We ran TM on WS<sub>3</sub> (Pbcn) (at 1 GPa) and found that its m<sub>e</sub>* is 0.37 mₑ.

We ran r2SCAN meta-GGA on SrSnO<sub>3</sub> (P4/mbm) and found that its 50th-percentile optical transition energy is 9.596 eV.

When RbCo<sub>3</sub>O<sub>6</sub> (C2/m) is calculated with SevenNet-l3i5 (machine-learned potential), the polycrystalline shear modulus in the Voigt-Reuss-Hill approximation is 18.44 GPa, the Young's modulus (Voigt–Reuss–Hill average) is 49.62 GPa, the Poisson's ratio from the Hill-averaged bulk and shear moduli is 0.345, the isotropic aggregate V<sub>P</sub> is 4.285 km s⁻¹, the aggregate shear-wave velocity V<sub>S</sub> is 2.084 km s⁻¹ and the Θ<sub>D</sub> (elastic) is 289.2 K.

When PuCo<sub>2</sub>Si<sub>2</sub> (Fmmm) is calculated with WC, the net spin moment is 0.0 μB per atom.

When ScCr<sub>2</sub>AlO<sub>6</sub> (R3) is calculated with PBEsol+U (remark: doubtful), the reciprocal of the direction-averaged inverse hole effective mass is 3.096 mₑ.

When Sr2CoOsO6 (I4/m) is calculated with BEEF-vdW, the atomic volume is 13 A^3/atom.

When TiMo<sub>3</sub> (Immm) is calculated with r2SCAN meta-GGA, the atomic volume is 16 A^3/atom.

We ran r2SCAN meta-GGA on Au<sub>2</sub>CuAlTe<sub>4</sub> (P1) and found that its ΔH<sub>f</sub> is -0.2 eV/atom.

When Zr<sub>5</sub>Te<sub>4</sub> (I4/m) (-4.5% isotropic strain within the (001) plane) is calculated with optB86b-vdW, the density of states within about 0.2 eV of the Fermi energy is 0.595 states/eV per atom.

When GdYP2 (R-3m) (-1.2% biaxial strain in the (0001) plane) is calculated with r2SCAN meta-GGA, the density of states within about 0.2 eV of the Fermi energy is 0.083 states/eV per atom, the spin polarisation in the vicinity of the Fermi level is 25.31 % and the maximum local spin moment is 6.790 Bohr magnetons.

When MoMnFeGa (F-43m) is calculated with vdW-DF-C09, the ΔH<sub>f</sub> is -0.1 eV/atom.

We ran r2SCAN+D3(BJ) on SO3 (P21/c) (+3% biaxial strain in the (001) plane, other dimensions held) and found that its 50th-percentile optical transition energy is 11.54 eV, its ΔE vs. the undeformed cell is 2.065 meV per atom and its average in-plane stress (σ<sub>xx</sub> + σ<sub>yy</sub>)/2 (tensile > 0) is 1.457 GPa.

When Cs<sub>4</sub>RbAuO<sub>2</sub>Te (P4/mmm) is calculated with SevenNet-0 (machine-learned potential), the polycrystalline shear modulus in the Voigt-Reuss-Hill approximation is 6.63 GPa, the Young's modulus (Voigt–Reuss–Hill average) is 17.41 GPa, the C11 is 27.64 GPa, the C12 is 6.54 GPa, the C13 is 10.16 GPa and the C33 is 32.12 GPa.

We ran evGW@r2SCAN on CaWSe<sub>4</sub> (I4<sub>1</sub>/a) and found that its calculated E<sub>g</sub> (direct) is 1.791 eV and its 50th-percentile optical transition energy is 4.731 eV.

When Ti2ZnGa3 (Cmmm) (-1% uniaxial strain along [100]) is calculated with r2SCAN meta-GGA, the lattice parameter a is 3.755 Å, the b is 12.12 Å, the c is 3.982 Å, the D<sub>calc</sub> is 6.785 g/cm^3, the average nearest-neighbor distance is 2.680 Å and the distance from titanium to the closest atom in its first coordination shell is 2.682 Å.

When ZrCo<sub>7</sub> (Fm-3m) (at the lattice parameters of ZrIr<sub>7</sub>) is calculated with PET-OMat-S (machine-learned potential), the polycrystalline shear modulus in the Voigt-Reuss-Hill approximation is 24.88 GPa, the Young's modulus (Voigt–Reuss–Hill average) is 58.59 GPa, the C11 is 48.84 GPa, the C12 is 20.98 GPa, the C44 is 36.68 GPa and the Poisson's ratio from the Hill-averaged bulk and shear moduli is 0.177.

In experiments on unstrained Bi2O2Se (tetragonal layered, I4/mmm), a = 3.88, c = 12.16 Å. We ran HSE06 hybrid DFT on Bi<sub>2</sub>O<sub>2</sub>Se (I4/mmm) (under uniaxial strain of -0.8% in the [100] direction) and found that its c is 12.27 Å, its D<sub>calc</sub> is 9.579 g/cm^3, its average nearest-neighbor distance is 2.497 Å, its distance from selenium to the closest atom in its first coordination shell is 3.277 Å, its largest Se–ligand distance in the first coordination shell is 3.889 Å and its avg. transverse strain ε<sub>T</sub> is 0.244 %.

We ran GGA-PBEsol on rhombohedral DyOF and found that its net spin moment is 1.7 μB per atom.

When 9R perovskite BaSiO<sub>3</sub> (-1.5% isotropic strain within the (0001) plane) is calculated with GGA-PBEsol, the m<sub>e</sub>* is 0.43 mₑ.

In the lab, unstrained TlPbI3 (Cmcm) shows a band gap of 2.3 eV. We ran LAK on TlPbI<sub>3</sub> (Cmcm) (+3.6% isotropic strain within the (001) plane) and found that its calculated E<sub>g</sub> (direct) is 2.523 eV.

When Bi<sub>2</sub>MoO<sub>6</sub> (I-42m) is calculated with HSE06 hybrid DFT, the calculated E<sub>g</sub> (direct) is 3.942 eV.

When TaMnGa (I4mm) is calculated with HSE06 hybrid DFT (remark: doubtful: it includes the strain energy of another functional's geometry), the ΔH<sub>f</sub> is 0.2 eV/atom.

We ran GGA-PBEsol on TlSbF<sub>6</sub> (R-3m) (C2/m before relaxation) and found that its C33 is 33.91 GPa, its C44 is 5.13 GPa, its relative energy E<sub>rel</sub> (reference: R-3m structure) is 0.03 meV per atom, its Poisson's ratio from the Hill-averaged bulk and shear moduli is 0.334, its isotropic aggregate V<sub>P</sub> is 2.300 km s⁻¹ and its aggregate shear-wave velocity V<sub>S</sub> is 1.148 km s⁻¹.

When Ti<sub>4</sub>CdC<sub>3</sub> (P6<sub>3</sub>/mmc) is calculated with r2SCAN meta-GGA, the calculated E<sub>g</sub> is 0.0 eV.

When Mo<sub>4</sub>CuGeC<sub>2</sub> (P-6m2) is calculated with HSE12s, the density of states within about 0.2 eV of the Fermi energy is 0.407 states/eV per atom.

When Mo<sub>2</sub>Co (I4/mcm) (under uniaxial strain of -1.5% in the [110] direction) is calculated with GGA-PBEsol, the atomic volume is 14 A^3/atom.

When Hf<sub>5</sub>C<sub>4</sub>O (R-3m) is calculated with SevenNet-l3i5 (machine-learned potential), the C44 is 91.58 GPa, the Poisson's ratio from the Hill-averaged bulk and shear moduli is 0.284, the isotropic aggregate V<sub>P</sub> is 5.319 km s⁻¹, the aggregate shear-wave velocity V<sub>S</sub> is 2.922 km s⁻¹ and the Θ<sub>D</sub> (elastic) is 417.4 K.

When Pb<sub>4</sub>S<sub>3</sub>Te (C2/m) is calculated with GGA-PBEsol (remark: doubtful), the reciprocal of the direction-averaged inverse hole effective mass is 0.115 mₑ.

We ran HSE06 hybrid DFT on Ga<sub>2</sub>AsBi (I-42d) (at 3 GPa) and found that its calculated E<sub>g</sub> is 0.3 eV.

We ran GAM on TaWSe<sub>5</sub> (C2/c) and found that its density of states within about 0.4 eV of the Fermi energy is 0.649 states/eV per atom.

When Fe<sub>5</sub>Co<sub>2</sub>Ni (R3m) (+3.6% isotropic strain within the (0001) plane) is calculated with HSE06 hybrid DFT, the calculated E<sub>g</sub> is 0.0 eV.

When Cs<sub>2</sub>InBr<sub>5</sub> (P4/mmm) (at the lattice parameters of Cs<sub>2</sub>InCl<sub>5</sub>) is calculated with HSE06 hybrid DFT (remark: doubtful), the reciprocal of the direction-averaged inverse hole effective mass is 1.035 mₑ.